* ordered ZrW₀.₅Mo₀.₅ in P4mm: WC volume 18.5 Å³ per atom
* C4MnNS5 in C2/c, at 1 GPa: rVV10 volume 20.3 Å³ per atom
* Ga₄MoTiV in I4̄m2: PET-OMAD-S (machine-learned potential) volume 14.9 Å³ per atom
* AlAs₂N₃Sb₄ in Cm: DFT-PBEsol volume 20.2 Å³ per atom
* GeNV₃ in Cmcm: DFT-PBEsol volume 11.5 Å³ per atom
* FeO₆Ti₃ in Cmc2₁: PET-OMat-S (machine-learned potential) volume 10.4 Å³ per atom
* Zn4S3Te in Pm: vdW-DF3-opt2 volume 21.7 Å³ per atom
* Al3B4P5As2 in Imm2, -0.75% biaxial strain in the (010) plane: rMS-RPBEl volume 15.8 Å³ per atom
* F₆WY in Fm3̄m, +1% biaxial strain in the (001) plane: CHGNet 0.3.0 (machine-learned potential) volume 20.5 Å³ per atom
* Cd4MnSe4Te in I-4: DFT (r2SCAN) volume 29.2 Å³ per atom
* S₂Se₄TiZr₂ in P3m1, +2% biaxial strain in the (0001) plane: rVV10 volume 24.6 Å³ per atom
* AgAuIn₄Ni₆ in P3m1: DFT-PBEsol volume 14.7 Å³ per atom
* CaCoY in Cmcm, no spin: DFT (r2SCAN) volume 27.4 Å³ per atom
* C₄H₆O₂S₂ in P1̄: r2SCAN+rVV10 volume 10.3 Å³ per atom; vs experiment: volume = 10.92 Å³/atom (153 K, diffraction)
* Se₆Sn₂Te in P3̄1m: rev-vdW-DF2 volume 26.8 Å³ per atom
* LiCoSi2O6 in R3: CHGNet 0.3.0 (machine-learned potential) volume 8.2 Å³ per atom